Calculated properties

W2CuAl5 in P4/mmm was studied in DFT-PBE, where its cell volume per atom equals 14.8 Å³ per atom.
CaSrRu2O6 in Amm2 was studied in DFT (LDA), where its cell volume per atom equals 11.1 Å³ per atom.
Within DFT-PBE, wurtzite aluminum phosphide ((0001) plane strained biaxially by -1%) is found to have a cell volume per atom of 20.8 Å³ per atom.
InGaAl2N4 in P3m1 ((0001) plane strained biaxially by +1%) was studied in PET-OMat-S+D3(BJ) (machine-learned potential), where its cell volume per atom equals 12.1 Å³ per atom.
Within SevenNet-0 (machine-learned potential), Ga3AlAs2P2 in Cm is found to have a cell volume per atom of 22.1 Å³ per atom.
Zr3NbSe8 in Pmm2 was studied in GFN1-xTB (tight binding) (remark: doubtful: it relaxed to a cell whose proportions differ from the given one's by over 8%), where its cell volume per atom equals 23.9 Å³ per atom.
β-zirconium nitride chloride ((0001) plane strained biaxially by -4.5%) was studied in r²SCAN+D3(BJ), where its cell volume per atom equals 16.2 Å³ per atom. Experimentally, unstrained ZrNCl (R-3m) has a volume of 17.29 Å³/atom (diffraction).
calcium stannate in R3m (P = 16 GPa) was studied in rigid-ion Morse (force field) (remark: doubtful), where its cell volume per atom equals 11.9 Å³ per atom. Measurements on CaSnO3 (Pm-3m) at ambient pressure find a volume of 10.97 Å³/atom (diffraction).